* CuIn (P6/mmm, #191): r²SCAN+rVV10 shear modulus of elasticity 39 GPa, Young's modulus of elasticity 102 GPa
* KBiTi2O6 (P4mm, #99): r²SCAN shear modulus of elasticity 41 GPa, Young's modulus of elasticity 102 GPa [experimental value: KBiTi2O6 (alloy, P4mm): Young's modulus = 120 GPa (dynamic mechanical analysis)]
* SrCa3Al3Si5 (P-6m2, #187): r²SCAN shear modulus of elasticity 40 GPa, Young's modulus of elasticity 98 GPa
* ScSI (Pmmn): r²SCAN+rVV10 shear modulus of elasticity 19 GPa, Young's modulus of elasticity 46 GPa
* PdCu6Zn (Fm-3m, #225): r²SCAN shear modulus of elasticity 51 GPa, Young's modulus of elasticity 139 GPa
* DyCdGa (P63mc, #186): r²SCAN shear modulus of elasticity 53 GPa, Young's modulus of elasticity 129 GPa
* Cs2NaCu5Se6 (P-4m2, #115): r²SCAN shear modulus of elasticity 16 GPa, Young's modulus of elasticity 42 GPa
* Ni2ThSe4 (I41/a, #88): r²SCAN shear modulus of elasticity 23 GPa, Young's modulus of elasticity 63 GPa
* Mn2Cu4Ga9 (P-3m1, #164): r²SCAN shear modulus of elasticity 47 GPa, Young's modulus of elasticity 121 GPa
* ScZrAsTe (R3m): r²SCAN+rVV10 shear modulus of elasticity 61 GPa, Young's modulus of elasticity 151 GPa
* CoAl5(BO3)6 (P321): r²SCAN shear modulus of elasticity 154 GPa, Young's modulus of elasticity 377 GPa
* CaN4 (Pnma, #62): PBEsol shear modulus of elasticity 27 GPa, Young's modulus of elasticity 70 GPa